monoclinic Sb2Te3 (C2/m, #12) was studied in rev-vdW-DF2, where its volume equals 33 Å³ per atom. Measurements on Sb2Te3 (R-3m) find a volume of 31.24 Å³/atom (diffraction).
Within revTPSS, cubic Nb4Co4Si3Ge (P-43m, #215) is found to have a volume of 15 Å³ per atom.
Ti5Si (Cmmm) was studied in PET-OMAD-S (machine-learned potential), where its volume equals 16 Å³ per atom.
rhombohedral YBi3C6N12 (R3, #146) was studied in r²SCAN, where its volume equals 17 Å³ per atom.
Within r²SCAN, orthorhombic Zr3Ni4Ge2Si2 (Immm, #71) is found to have a volume of 15 Å³ per atom.
tetragonal MnFe3 (P4/mmm, #123) was studied in MEAM (force field), where its volume equals 12 Å³ per atom.
Within rev-vdW-DF2, monoclinic RuInI6 (C2, #5) is found to have a volume of 36 Å³ per atom.
Within PET-MAD-S 1.6 (machine-learned potential), NbMo5 (C2/m) is found to have a volume of 16 Å³ per atom.
orthorhombic Fe2CoNiPt2 (Amm2, #38) was studied in MACE-MPA-0 (machine-learned potential), where its volume equals 13 Å³ per atom.
Within PBEsol, tetragonal Ta6AuSb (P-4m2, #115) is found to have a volume of 18 Å³ per atom.
triclinic Cs2PbO2 (P-1, #2) was studied in r²SCAN, where its volume equals 29 Å³ per atom.
hexagonal Bi3CuSiSe7 (P63, #173) was studied in PBEsol, where its volume equals 25 Å³ per atom.
Within HSE06, rhombohedral TiTa2Nb3Ge3 (R3, #146) is found to have a volume of 18 Å³ per atom.
tetragonal Pt5Au4 (I4/mmm, #139) was studied in r²SCAN, where its volume equals 16 Å³ per atom.
Within PBEsol, ZrTi2MoGe2 (P4mm) is found to have a volume of 16 Å³ per atom.
monoclinic Ti6C3S2 (C2/m, #12) was studied in MACE-MPA-0 (machine-learned potential), where its volume equals 13 Å³ per atom.
monoclinic Li2TlAsSe3S (Cm, #8) was studied in HSE06, where its volume equals 25 Å³ per atom.
Within PBEsol, tetragonal Sr5MgIn4 (P4/mmm, #123) is found to have a volume of 33 Å³ per atom.
Within PET-OMat-S+D3(BJ) (machine-learned potential), GeSe2 (Fdd2) is found to have a volume of 29 Å³ per atom.
Within r²SCAN, tetragonal RbKSc2As2O (I4mm, #107) is found to have a volume of 24 Å³ per atom.
Ca3Cu6As3Sb2P (P31m) was studied in PBEsol, where its volume equals 19 Å³ per atom.
Within Stillinger-Weber (force field), CdZn2Se2Te (P3m1) is found to have a volume of 26 Å³ per atom.
Within MACE-MPA-0 (machine-learned potential), WV2IrO8 (Imm2) (remark: doubtful: it relaxed to a cell whose proportions differ from the given one's by over 8%) is found to have a volume of 11 Å³ per atom.
Within r²SCAN, Ti2Pt2Co3Cu (Pm) is found to have a volume of 13 Å³ per atom.
Within r²SCAN, hexagonal YCuPb (P63mc, #186) is found to have a volume of 22 Å³ per atom.
monoclinic CsKAl2Te4 (C2, #5) was studied in PET-OMAD-S (machine-learned potential), where its volume equals 38 Å³ per atom.
monoclinic Y2Al3Si2 (C2/m, #12) was studied in r²SCAN, where its volume equals 19 Å³ per atom. Experimentally, it has a volume of 19.11 Å³/atom (293 K, diffraction).
triclinic HfSnS2SeTe (P1, #1) was studied in r2SCAN+D3(BJ), where its volume equals 26 Å³ per atom.
Within r²SCAN, tetragonal MgHfNi2 (P4/mmm, #123) is found to have a volume of 15 Å³ per atom.
orthorhombic LaYCu4Si4 (Cmmm, #65) was studied in r²SCAN, where its volume equals 16 Å³ per atom.
triclinic RbKCl4 (P-1, #2) was studied in PBEsol, where its volume equals 33 Å³ per atom.
monoclinic CoPd3 (C2/m, #12) was studied in MACE-MPA-0 (machine-learned potential), where its volume equals 14 Å³ per atom.